{"compound": "BaB4O7", "space_group": "Pmn21", "method": "DFT-r2SCAN", "volume per atom [Å^3/atom]": 8.9}
{"compound": "TiPt₂CuO₇", "space_group": "P1̄", "method": "DFT-HSE06", "volume per atom [Å^3/atom]": 10.7}
{"compound": "cubic niobium monocarbide", "method": "DFT-r2SCAN", "volume per atom [Å^3/atom]": 11.2, "experiment": "volume = 11.16 Å³/atom (diffraction)"}
{"compound": "V6CoGa", "space_group": "Pm-3", "method": "DFT-r2SCAN", "K0 [GPa]": 204}
{"compound": "InCd", "space_group": "I4₁md", "method": "DFT-r2SCAN", "volume per atom [Å^3/atom]": 24.7}
{"compound": "CoCrB₂O₆ (100) surface", "space_group": "P2/c", "method": "r2SCAN+U", "E_surf [J/m^2]": 1.15}
{"compound": "thallium(I) fluoride (TlF)", "space_group": "Fm3̄m", "method": "optB86b-vdW", "volume per atom [Å^3/atom]": 21.8, "experiment": "TlF (Pma2): volume = 21.63 Å³/atom (diffraction)"}
{"compound": "Al₁₂BaO₁₉", "space_group": "P6₃mc", "method": "DFT-r2SCAN", "volume per atom [Å^3/atom]": 9.4}
{"compound": "Ti5O9(SO3)", "space_group": "P-1", "method": "DFT-HSE06", "volume per atom [Å^3/atom]": 11.7}
{"compound": "ReGaSi", "space_group": "I4mm", "method": "DFT-r2SCAN", "ρ [g/cm^3]": 11.55, "E_coh [eV atom⁻¹]": 5.29}
{"compound": "Al₃BeCo", "space_group": "Cmcm", "system": "spin-orbit: if heavy", "method": "DFT-r2SCAN", "ρph(300 K) along the best-conducting direction (r2SCAN, SOC-corrected where applicable) [uOhm cm]": 13.38, "resistivity anisotropy ρ_max/ρ_min (r2SCAN, with any spin-orbit correction)": 1.27, "Ziman resistivity ρe-ph at T = 77 K [uOhm cm]": 1.26, "temperature coefficient of the phonon-limited resistivity at room temperature (r2SCAN, with any spin-orbit correction) [% per K]": 0.421, "Drude momentum relaxation time of electrons at room temperature in r2SCAN, with any spin-orbit coupling correction included [fs]": 19.4, "r²SCAN intraband plasma frequency with spin-orbit coupling correction, if any [eV]": 4.16}
{"compound": "zinc-blende beryllium telluride (110) surface", "method": "r2SCAN+rVV10", "valence band maximum below the vacuum level [eV]": 5.48}
{"compound": "Sn₃As₄", "space_group": "R3̄", "method": "DFT-r2SCAN", "ρ [g/cm^3]": 6.70, "E_hull (compound itself excluded from the hull) [meV/atom]": 65, "E_coh [eV atom⁻¹]": 3.04, "DOS(EF) [per eV per atom]": 0.33}
{"compound": "Co₂Fe₆Mn (531̄) surface", "space_group": "C2/m", "method": "DFT-r2SCAN", "E_surf [J/m^2]": 2.58}
{"compound": "Re₂TaTi (111) surface", "space_group": "P4/mmm", "method": "DFT-r2SCAN", "WF [eV]": 4.70}
{"compound": "InMg₂SbN₄", "space_group": "I4̄2m", "method": "DFT-r2SCAN", "ρ [g/cm^3]": 5.09, "E_hull (compound itself excluded from the hull) [meV/atom]": 29, "E_coh [eV atom⁻¹]": 3.86}
{"compound": "BaGe₂B₆", "space_group": "R3m", "method": "DD-r2SCANH with spin-orbit coupling", "computed Eg [eV]": 2.92}
{"compound": "Hf₃ON (013) surface", "space_group": "Fddd", "method": "DFT-PBEsol", "E_surf [J/m^2]": 1.64}
{"compound": "Mg3Hf5N8", "space_group": "R-3m", "system": "(01-12) surface", "method": "DFT-r2SCAN", "E_surf [J/m^2]": 1.47}
{"compound": "NiFeB₂", "space_group": "Pmc2₁", "method": "DFT-r2SCAN", "shear modulus G [GPa]": 146, "Young modulus [GPa]": 367}
{"compound": "MoWO₄", "space_group": "P4̄2₁m", "method": "r2SCAN+U", "volume per atom [Å^3/atom]": 11.8}
{"compound": "FeMnSi₂", "space_group": "Fm3̄m", "method": "DFT-r2SCAN", "K0 [GPa]": 262}
{"compound": "Ga₄Te₃Se₃ (010) surface", "space_group": "P1", "method": "r2SCAN+rVV10", "E_surf [J/m^2]": 0.45}
{"compound": "Bi₂TeS₂", "space_group": "R3m", "method": "r2SCAN+rVV10", "ρ [g/cm^3]": 7.02, "E_hull (compound itself excluded from the hull) [meV/atom]": 21, "E_coh [eV atom⁻¹]": 3.10}